According to GGA-PBE, CdZnTe2 in R-3m has a volume of 26.4 Å³/atom.
According to r²SCAN, a 2D sheet of TaSSe (remark: doubtful) has a work function of 5.65 eV.
At the PBE+D3(BJ) level, HfTi4S3Se7 in P3m1 (-1.2% biaxial strain in the (0001) plane) shows a density of states within about 0.4 eV of the Fermi level of 0.284 states/eV per atom, an energy relative to the unstrained cell of 3.153 meV/atom and a mean in-plane stress, positive in tension of -1.755 GPa.
At the GGA-PBE level, Pb4SnSe5 in I4/mmm (-0.8% uniaxial strain along [001]) shows an energy relative to the unstrained cell of 0.722 meV/atom and a uniaxial stress, positive in tension of -0.965 GPa.
At the GGA-PBE level, TlGa2P3 in I-4m2 (on the lattice of TlIn2P3) (remark: doubtful) shows a shear modulus (Hill average) of 29.93 GPa, a Young's modulus (Hill average) of 65.46 GPa, an elastic constant C11 of 68.70 GPa, an elastic constant C12 of 0.93 GPa, an elastic constant C13 of 10.84 GPa and an elastic constant C33 of 59.08 GPa.
At the SevenNet-0+D3(BJ) (machine-learned potential) level, ScGaAlInO6 in R3 (+0.75% uniaxial strain along [0001]) shows a volume of 10.8 Å³/atom.
According to GGA-PBEsol, Sn3C2Ge in P3m1 has a volume of 19.3 Å³/atom.
At the GGA-PBE level, Al2InN3 in Cmc21 shows a lattice constant a of 9.834 Å, a lattice constant b of 5.655 Å, a lattice constant c of 5.249 Å, a density of 4.796 g/cm³, a mean distance to the nearest neighbour of 1.951 Å and a shortest distance from N to its first shell of neighbours of 1.905 Å.
At the PET-MAD-S 1.6 (machine-learned potential) level, Pb2NbZrO6 in P4/mmm (-4.5% biaxial strain in the (001) plane, other dimensions held) shows an energy relative to the unstrained cell of 87.97 meV/atom and a mean in-plane stress, positive in tension of -26.07 GPa.
At the WC level, Sr2TiNbO6 in P4/mmm (-1.6% biaxial strain in the (110) plane) shows a volume of 12.2 Å³/atom.
At the r²SCAN level, Au4N3Br2Cl in C2 (-3% uniaxial strain along [100]) shows a volume of 19.6 Å³/atom.
At the r²SCAN level, CdBiS2Br in C2/m shows a calculated smallest direct gap of 2.145 eV.
At the HSE06@PBE level, HfPtS2Se2 in Pm (+2.25% shear strain between [010] and [100]) shows a calculated band gap of 0.85 eV.
According to GGA-PBEsol, TiAl (titanium aluminide) in R-3m has a formation energy of -0.19 eV/atom. In the lab, TiAl (L10 (γ), P4/mmm) shows a formation enthalpy of -75.3 kJ/mol (298 K).
According to PET-OMAD-S+D3(BJ) (machine-learned potential), Al4Se3S in P3m1 has a volume of 22.5 Å³/atom.
According to WC, NaRhO2 in R-3m has a mean Fermi velocity of 1.519 10⁵ m/s.
According to PET-OMat-S (machine-learned potential), Al4N3P in P3m1 has a volume of 12.6 Å³/atom.
According to GGA-PBEsol, Sr2SeSO2 in R3m has a volume of 21.3 Å³/atom.
According to SevenNet-0+D3(BJ) (machine-learned potential), 2H-zinc selenide (started as wurtzite) has a shear modulus (Hill average) of 22.43 GPa, a Young's modulus (Hill average) of 60.25 GPa, an elastic constant C11 of 95.58 GPa, an elastic constant C12 of 53.90 GPa, an elastic constant C13 of 41.58 GPa and an elastic constant C33 of 110.4 GPa. Measurements on ZnSe (F-43m) find a shear modulus of 29.1 GPa and a Young's modulus of 70.3 GPa (polycrystal, CVD material).
At the rev-vdW-DF2 level, WMoO6 in Pm (+1.2% biaxial strain in the (001) plane) shows a volume of 12.8 Å³/atom.
At the GGA-PBE level, Ti2FeRh5B2 in P4/mbm shows a formation energy of -0.57 eV/atom.
According to PBE+D3(BJ), TaReSe4 in P-6m2 has a density of 9.313 g/cm³, a mean distance to the nearest neighbour of 2.554 Å, a lattice constant a of 3.385 Å, a lattice constant c of 12.28 Å and a mean distance from the Re site to its 6 nearest neighbours of 2.522 Å.
According to r²SCAN+rVV10, Sr2GeTiO6 in P-3m1 (remark: doubtful: it includes the strain energy of another functional's geometry) has a formation energy of -2.82 eV/atom.
At the PW91 level, rock-salt zirconium carbide shows a density of states within about 0.2 eV of the Fermi level of 0.155 states/eV per atom and a mean Fermi velocity of 5.625 10⁵ m/s.
At the optB88-vdW level, WS3 (tungsten trisulfide) in Imma (+2% biaxial strain in the (010) plane) shows a calculated band gap of 0.00 eV.
At the MACE-MPA-0 (machine-learned potential) level, HfSi4C5 in I-4 shows a shear modulus (Hill average) of 82.24 GPa, a Young's modulus (Hill average) of 215.5 GPa, an elastic constant C11 of 282.1 GPa, an elastic constant C12 of 127.3 GPa, an elastic constant C13 of 157.7 GPa and an elastic constant C33 of 254.6 GPa.
At the GGA-PBEsol level, LiGaSiO4 in C2/m (at 8 GPa) shows a longest distance from O to its first shell of neighbours of 1.681 Å and a change in volume of -5.084 %.
At the GGA-PBE level, Ga2B3N3Sb2 in Cm shows a density of 5.594 g/cm³, a mean distance to the nearest neighbour of 1.759 Å, a lattice constant a of 9.669 Å, a lattice constant b of 3.216 Å, a lattice constant c of 8.770 Å and a β of the conventional cell of 95.39 °.
According to SevenNet-0 (machine-learned potential), MgZnSn2O6 in R3 has an elastic constant C44 of 38.59 GPa, a Poisson's ratio (Hill average) of 0.340, a longitudinal speed of sound in a polycrystal of 5.961 km/s, a transverse speed of sound in a polycrystal of 2.933 km/s and an elastic Debye temperature of 430.4 K.
At the LDA level, CoZnCr4O8 in F-43m (remark: doubtful: it includes the strain energy of another functional's geometry) shows a formation energy of -1.85 eV/atom.
According to HSE06, SnGe2Se2Te in P3m1 has a calculated smallest direct gap of 0.538 eV.
At the GGA-PBEsol level, SnWO5 in Pmn21 (remark: doubtful) shows a hole mass (harmonic mean over directions) of 2.337 m_e.